DFT results

B$_6$TaTi$_2$ (#166) / PET-OMAD-S (machine-learned potential) / E$_{form}$: -1.0 eV/atom
anatase (titania), at 2.5 GPa / PET-OMAD-S (machine-learned potential) / shear modulus (VRH average): 55.88 GPa / aggregate Young's modulus Y (VRH): 153.3 GPa / c$_{11}$: 380.4 GPa / c$_{12}$: 148.0 GPa / c$_{13}$: 156.1 GPa / c$_{33}$: 203.6 GPa; vs measured: TiO2 (phase not stated) at ambient pressure: shear modulus 111 GPa, Young's modulus 283 GPa (298 K, isotropic average from single-crystal elastic constants)
O$_4$PbSi (#109) / PBEsol0 / calculated bandgap energy: 2.9 eV
NaNSiO (R3m) / vdW-DF2 / E$_{form}$: -0.9 eV/atom
O$_2$PtSn (#166) / PET-OMat-S (machine-learned potential) / c$_{44}$: 17.02 GPa / polycrystalline Poisson's ratio ν (Hill average): 0.413 / v$_L$ (polycrystal): 3.813 km/s / polycrystalline transverse sound velocity: 1.467 km/s / θ$_D$ from the mean sound velocity: 200.3 K
niobium phosphide (#63) / PBEsol / cell volume per atom: 15 Å³/atom
F$_6$KMg$_2$Rb (#225) / PBEsol / density: 3.667 g/cc / average nearest-neighbor distance ⟨d$_{NN}$⟩: 2.177 Å / a-axis lattice constant: 8.043 Å / K–neighbour distance averaged over the 12 closest atoms: 2.844 Å / Rb–neighbour distance averaged over the 12 closest atoms: 2.844 Å
kotulskite (palladium monotelluride), at 3 GPa / PBEsol / bulk resistivity at room temperature: 20 μΩ-cm; vs measured: PdTe (NiAs-type hexagonal, P63/mmc) at ambient pressure: resistivity 61.7 μΩ cm (single crystal, 300 K, four-probe resistivity)
C$_2$HfTa (#187) / MS2 / calculated bandgap energy: 0.0 eV
InN$_3$Y$_2$ (#164) / PET-OMat-S (machine-learned potential) / cell volume per atom: 14 Å³/atom
L12 ScAl3 (Pm-3m) / r2SCAN / DOS within ~0.2 eV of E$_F$: 0.286 states/eV per atom
Si7Ge (P-43m) / PBE / cell volume per atom: 21 Å³/atom
N$_2$NaTa (#166) / rev-vdW-DF2 / electron effective mass: 0.64 mₑ
gray tin (tin), -3% biaxial strain in the (001) plane / MACE-MPA-0 (machine-learned potential) (remark: without LO-TO splitting) / top zone-centre optical mode: 165 cm⁻¹; vs measured: Sn (diamond cubic (alpha-Sn), Fd-3m): highest zone-centre phonon 198 cm⁻¹ (film, 300 K, Raman spectroscopy)
rock-salt ScAs (Fm-3m) / r2SCAN / DOS within ~0.4 eV of E$_F$: 0.110 states/eV per atom
CNTaZr (#123) / SCAN (remark: doubtful: it includes the strain energy of another functional's geometry) / E$_{form}$: -1.2 eV/atom